rev-vdW-DF2 gives HgAsNI2 (No. 38) (pressure: 1.5 GPa) a lattice parameter along the a axis of 3.926 Å, a unit-cell parameter b of 10.37 Å, a lattice constant c of 7.181 Å, a density of 6.173 g/cm^3, an average nearest-neighbor distance of 2.300 Å and a shortest Hg–neighbor distance in the first coordination shell of 2.127 Å. r²SCAN gives NaScF4 (sodium scandium tetrafluoride) (No. 174) ((11-20) in-plane biaxial strain of +1%) a lattice parameter along the a axis of 5.834 Å, a lattice constant c of 6.552 Å, a density of 3.752 g/cm^3, an average nearest-neighbor distance of 2.181 Å, a shortest F–neighbor distance in the first coordination shell of 2.129 Å and a longest F–neighbour distance in the first coordination sphere of 2.716 Å. GGA-PBE gives HfNb2V3N6 (No. 156) (uniaxial strain ε = +2% along [11-20]) a lattice parameter along the a axis of 2.922 Å, a lattice constant c of 15.98 Å, a density of 8.341 g/cm^3, an average nearest-neighbor distance of 2.127 Å, a shortest Hf–neighbor distance in the first coordination shell of 2.213 Å and a longest Hf–neighbour distance in the first coordination sphere of 2.245 Å. r2SCAN+D3(BJ) predicts that ZrSe3 (zirconium triselenide) (No. 11) has a lattice parameter along the a axis of 5.426 Å, a unit-cell parameter b of 3.759 Å, a lattice constant c of 9.475 Å, a density of 5.687 g/cm^3, an average nearest-neighbor distance of 2.540 Å and a β angle of the conventional unit cell of 97.45 °. Experimentally, ZrSe3 (P21/m) has a = 5.415, b = 3.753, c = 9.473 Å (295 K, powder X-ray diffraction, on the paper's own axes). GGA-PBE gives KSrCO3F (No. 187) a lattice parameter along the a axis of 5.327 Å, a lattice constant c of 4.766 Å, a density of 2.916 g/cm^3 and an average nearest-neighbor distance of 1.850 Å. Measurements on it find a = 5.26, c = 4.696 Å. GGA-PBE gives Pt3Cu (Pmmm) (at 2.5 GPa) a lattice parameter along the a axis of 2.756 Å, a unit-cell parameter b of 3.897 Å, a lattice constant c of 5.468 Å, a density of 18.34 g/cm^3, an average nearest-neighbor distance of 2.701 Å and a shortest Cu–neighbor distance in the first coordination shell of 2.734 Å. GGA-PBE gives Cd2Sn2S3Te (No. 47) a lattice parameter along the a axis of 4.082 Å, a unit-cell parameter b of 5.954 Å, a lattice constant c of 8.169 Å, a density of 5.738 g/cm^3, an average nearest-neighbor distance of 2.851 Å and a shortest Te–neighbor distance in the first coordination shell of 2.977 Å. rVV10 gives WNbS2Te2 (No. 156) (uniaxial strain ε = -3% along [11-20]) a lattice parameter along the a axis of 3.470 Å, a lattice constant c of 13.42 Å, a density of 7.209 g/cm^3, an average nearest-neighbor distance of 2.571 Å, a shortest W–neighbor distance in the first coordination shell of 2.462 Å and a longest W–neighbour distance in the first coordination sphere of 2.778 Å. GGA-PBE gives B1 germanium carbide a lattice parameter along the a axis of 4.392 Å, a density of 6.635 g/cm^3 and an average nearest-neighbor distance of 2.196 Å. r²SCAN predicts that NbTi5C2N2 (No. 5) has a lattice parameter along the a axis of 9.107 Å, a unit-cell parameter b of 5.290 Å, a lattice constant c of 5.761 Å, a density of 5.424 g/cm^3, an average nearest-neighbor distance of 2.100 Å and a β angle of the conventional unit cell of 122.0 °. GGA-PBEsol gives BaPbHf2O6 (No. 123) (pressure: 5 GPa) a lattice parameter along the a axis of 4.095 Å, a lattice constant c of 8.186 Å, a density of 9.645 g/cm^3, an average nearest-neighbor distance of 2.212 Å and an average distance from the Hf site to its 6 nearest neighbors of 2.047 Å. PBE+D3(BJ) gives TiMoS2Se2 (No. 156) (uniaxial strain ε = +1% along [11-20]) a lattice parameter along the a axis of 3.289 Å, a lattice constant c of 24.32 Å, a density of 5.301 g/cm^3, an average nearest-neighbor distance of 2.462 Å, a shortest S–neighbor distance in the first coordination shell of 2.396 Å and a longest S–neighbour distance in the first coordination sphere of 2.429 Å. GGA-PBEsol predicts that LiBiZr2O6 (No. 25) has a lattice parameter along the a axis of 4.024 Å, a unit-cell parameter b of 8.181 Å, a lattice constant c of 4.256 Å, a density of 5.859 g/cm^3 and an average nearest-neighbor distance of 2.057 Å. GGA-PBEsol predicts that BiFeO3 (R3c) (spins ferromagnetic) has a lattice parameter along the a axis of 5.471 Å, a lattice constant c of 13.40 Å, a density of 8.975 g/cm^3 and an average nearest-neighbor distance of 2.035 Å. As measured, BiFeO3 (R3c) has a density of 8.37 g/cm³. As measured, BiFeO3 (rhombohedral perovskite, R3c) has a = 5.581, c = 13.876 Å (298 K). GGA-PBEsol predicts that ordered Al0.5Ga0.5N (No. 123) (uniaxial strain ε = -0.5% along [110]) has a lattice parameter along the a axis of 2.922 Å, a lattice constant c of 4.149 Å, a density of 5.845 g/cm^3, an average nearest-neighbor distance of 2.060 Å, a shortest Al–neighbor distance in the first coordination shell of 2.060 Å and a longest Al–neighbour distance in the first coordination sphere of 2.075 Å. GGA-PBE gives RuNi2AgAl4 (No. 166) ((0001) in-plane biaxial strain of +3.6%) a lattice parameter along the a axis of 4.376 Å, a lattice constant c of 20.57 Å, a density of 6.341 g/cm^3, an average nearest-neighbor distance of 2.504 Å, a shortest Al–neighbor distance in the first coordination shell of 2.452 Å and a longest Al–neighbour distance in the first coordination sphere of 3.120 Å.